DFT results

[r2SCAN] 2H-SiC [P63mc], In substituting for Si, 1 in 18: unit-cell parameter a = 3.099 Å, c-axis lattice parameter = 5.108 Å, average of the 4 shortest interatomic distances from the doping site = 2.140 Å, change in average atomic volume = 2.847 %
[HSE06] AlGa3InP5 [R3m]: calculated bandgap energy = 2.03 eV
[PBE] AlIn5P6 [P3m1], neutral P vacancy (site 3 of 6), 36-atom simulation cell: average outward displacement of the defect's nearest neighbors = -0.068 Å, greatest distance moved by any host atom = 0.706 Å
[PBE] GeTiO4(100) surface [Cmmm], d_slab = 6.5 Å: ionisation energy = 7.76 eV
[revPBE] PtMn3(0001) surface [P63/mmc], d_slab = 6.0 Å (remark: doubtful): calculated bandgap energy = 0.00 eV; vs expt.: bulk PtMn3 (cubic L1_2, Pm-3m): band gap 0 eV (metallic, no gap)
[TPSS] SnRbCsBr2Cl4 [I-4m2] (remark: doubtful: it includes the strain energy of another functional's geometry): enthalpy of mixing ΔH_mix from the F-43m end members CsRbSnBr6 and CsRbSnCl6 = 3.047 meV atom⁻¹
[r²SCAN+rVV10] Ta2Se5 [Pmmn]: average electron effective mass = 0.55 m_e
[PBEsol] B3AlN4(11-20) surface [P3m1], d_slab = 4.0 Å: ionisation energy = 5.29 eV
[PBE] zirconium(IV) oxide(100) surface [P42/nmc], d_slab = 14.3 Å (remark: doubtful: it includes the strain energy of another functional's geometry): E_surf = 0.95 J/m2; vs expt.: ZrO2 (tetragonal, P42/nmc): mean surface energy 0.9 J/m² (powder, nanostructure, surface enthalpy, nanocrystalline, area from XRD crystallite size, oxide melt solution calorimetry)
[rev-vdW-DF2] CoWP [Pnma]: electronic density of states near the Fermi level (within about 0.4 eV) = 0.642 states/eV per atom
[PBEsol+D3(BJ)] GeSi2N4(001) surface [P21/m], d_slab = 13.6 Å: E_vac − E_CBM = 4.16 eV
[PBEsol] Pb3SnSe2S2 [Pmm2]: atomic volume = 26.7 Å3/atom
[PBEsol] Mo3NbC2N2 [P3m1]: electronic density of states near the Fermi level (within about 0.4 eV) = 0.288 states/eV per atom
[PBE+D3] zinc tin antimonide, slab model of the (110) surface, thickness t ≈ 9 Å (remark: doubtful: the gap is so narrow that the bands may be crossed or inverted): calculated bandgap energy = 0.07 eV
[PBE+D3(BJ)] ZrHfS4 [C2/m], freestanding sheet, N = 4 layers: E_vac − E_CBM = 5.35 eV
[LDA] FeAgAs(001) surface [P4/nmm], d_slab = 6.1 Å (remark: doubtful): E_surf = 1.00 J/m2
[optB88-vdW] PbSiGe2(11-20) surface [P3m1], d_slab = 4.1 Å: electronic density of states near the Fermi level (within about 0.2 eV) = 0.617 states/eV per atom
[r2SCAN] zirconium(IV) silicate [C2], substitutional Ga impurity at the Si site, dopant: Ga, 25%: calculated largest E_g near the Fermi energy = 3.298 eV, calculated HOMO-LUMO energy gap ΔE_HL = 1.285 eV; vs expt.: undoped ZrSiO4 (phase not stated): band gap 6.5 eV (approximate)
[HSE06] ZnMgO2(110) surface [P4/mmm], d_slab = 6.4 Å: calculated bandgap energy = 2.69 eV; vs expt.: ZnMgO2 (alloy, P63mc): band gap 4.5 eV (film)
[PBEsol] WHfN2(11-20) surface [P-6m2], d_slab = 7.3 Å: E_surf = 2.67 J/m2
[r²SCAN+rVV10] BiSbSeTe2 [C2/m], sheet, 2 layers: ionisation energy = 5.03 eV
[optB88-vdW] W2MoZrTe8 [Pm]: calculated bandgap energy = 0.00 eV
[PW91] fcc palladium(111) surface, d_slab = 11.4 Å (remark: doubtful: it includes the strain energy of another functional's geometry): E_surf = 1.31 J/m2; vs expt.: Pd (fcc, Fm-3m): mean surface energy 2.1 J/m²
[MACE-MPA-0 (machine-learned potential)] C15 HfV2 [Fd-3m], Ti substituting for V, 1 in 16: substitution energy E_sub = 0.16 eV